Simulation summary

| Crystal | Symmetry | Case | experimental value | Functional | Remark | Result |
|---|---|---|---|---|---|---|
| Co1 Cu1 Sc2 V2 | #123 | - | - | PET-OMat-S (machine-learned potential) | - | Hill-averaged shear modulus G_H 41.03 GPa; Young's modulus (Voigt–Reuss–Hill average) 108.9 GPa; elastic tensor component C11 142.3 GPa; elastic tensor component C12 70.52 GPa; elastic tensor component C13 93.39 GPa; elastic tensor component C33 151.0 GPa |
| Ge1 Mg1 N2 | #156 | uniaxial strain ε = -1.6% along [0001] | Ge1 Mg1 N2 (Pna21): band gap = 4.28 eV (film, optical transmittance) | PW91 | - | calculated E_g 0.00 eV |
| Ag1 Co1 F6 K2 | #225 | (001) biaxial strain, ε = +1% | - | GGA-PBE | doubtful: the cells may differ in a second way, such as a distortion that only some of them made, so their differences needn't come from the stated change | average nearest-neighbor distance 2.204 angstrom; shortest Ag–neighbor distance in the first coordination shell 2.259 angstrom; d_max from Ag to its first coordination shell 2.377 angstrom; perpendicular strain ε_⊥ along the (001) normal -0.855 % |
| Ga1 Hg1 O2 | #65 | - | - | GGA-PBE | - | enthalpy of formation -1.13 eV/atom |
| Li2O | Pn-3m | - | Li2O (Fm-3m): volume = 8.23 Å³/atom (diffraction) | PBE+D3(BJ) | - | volume per atom 12.0 Å^3/atom |
| Hf1 Ni1 Pd1 | #62 | at 10 GPa | - | GGA-PBE | - | DOS near E_F (about ±0.4 eV) 0.677 states/eV per atom |
| MoTe2 | - | sheet | - | PBE0@PBE | - | calculated E_g 2.35 eV |
| Al1 In1 Se1 Te2 | #160 | in the InSbSeTe2 lattice | - | rVV10 | - | average nearest-neighbor distance 2.892 angstrom; ⟨d_NN⟩ (Al site, 6-fold coordination) 2.900 angstrom |